Formula; Symmetry; System; experiment; Theory; Result
rhombohedral MgVBr₆; R3̄; -; -; r²SCAN; "density 4.360 g/cm³; mean distance to the nearest neighbour 2.516 Å; lattice constant a 6.467 Å; lattice constant c 17.50 Å; mean distance from the Br site to its 2 nearest neighbours 2.585 Å"
tetragonal Sr₂Pt₃LiAs₄; P4̄m2; fixed Sr₂Pt₃LiSb₄ cell; -; r²SCAN; "mean distance to the nearest neighbour 2.848 Å; mean distance from the As site to its first shell of neighbours 2.702 Å"
monoclinic ordered Ba₀.₂₅Ca₀.₇₅GeO₃; Pm; -; -; GGA-PBEsol; "shortest distance from Ca to its first shell of neighbours 2.349 Å; longest distance from Ca to its first shell of neighbours 2.625 Å"
trigonal CaBeNH; P3m1; -; -; HSE06+BSE; refractive index at 589 nm with excitons 2.590
orthorhombic Ru₃Pt; Imm2; strained +3% in shear between [100] and [010]; -; HSE; "density of states within about 0.2 eV of the Fermi level 0.781 states/eV per atom; mean Fermi velocity 5.016 10⁵ m/s; energy relative to the unstrained cell 4.597 meV/atom; shear stress 3.575 GPa"
monoclinic MgGeSbAs; C2; -; -; GGA-PBEsol; calculated band gap 0.25 eV
tetragonal BaIrRhP₂; I4̄m2; -; -; r²SCAN; bulk modulus 104 GPa
monoclinic Li₄CdN₂; C2/m; biaxially strained by +2.4% in the (0001) plane, cell otherwise fixed; -; HSE; "onset of strong absorption (10 per μm) 2.882 eV; reflectance at 589 nm 20.96 %; refractive index at 589 nm 2.689; refractive index at 193 nm 1.536; extinction coefficient at 193 nm 1.534"
monoclinic InGeS₃; C2/m; -; -; r2SCAN+D3(BJ); calculated smallest direct gap 1.240 eV
trigonal CsHgInCl₆; P312; -; -; HSE; volume 34.9 Å³ per atom
tetragonal SrPbBi₂; P4/mmm; -; -; HSE; volume 32.0 Å³ per atom
tetragonal Ca₂NiAu₃Ga₄; P4̄m2; biaxially strained by +3.6% in the (100) plane, cell otherwise fixed; -; DFT-LDA; density of states within about 0.2 eV of the Fermi level 0.496 states/eV per atom
orthorhombic Cu₂ZnPbS₄; Ama2; fixed Cu₂ZnGeS₄ cell; -; SCAN+rVV10; density of states within about 0.4 eV of the Fermi level 0.246 states/eV per atom
tetragonal NbRu₅NiAl₅; I4̄m2; -; -; GGA-PBEsol; "density of states within about 0.4 eV of the Fermi level 0.472 states/eV per atom; shear modulus (Hill average) 112.8 GPa; Young's modulus (Hill average) 288.8 GPa; elastic constant C11 373.6 GPa; elastic constant C12 127.7 GPa; elastic constant C13 151.4 GPa"
monoclinic Mn₂Pd₃Ni; C2/m; uniaxially strained by -1.6% along [010]; -; r²SCAN; "density of states within about 0.2 eV of the Fermi level 0.564 states/eV per atom; spin polarisation near the Fermi level -50.15 %; largest spin moment on one atom 4.077 μB"
C18H12N4; P-1; at 1 GPa; C18H12N4 (P-1): a = 6.389, b = 7.608, c = 8.311 Å (single crystal, 295 K, single-crystal X-ray diffraction, on the paper's own axes); r2SCAN+D3(BJ); "lattice constant a 6.280 Å; lattice constant b 7.299 Å; lattice constant c 7.808 Å; density 1.420 g/cm³; mean distance to the nearest neighbour 1.140 Å; shortest distance from C to its first shell of neighbours 1.080 Å"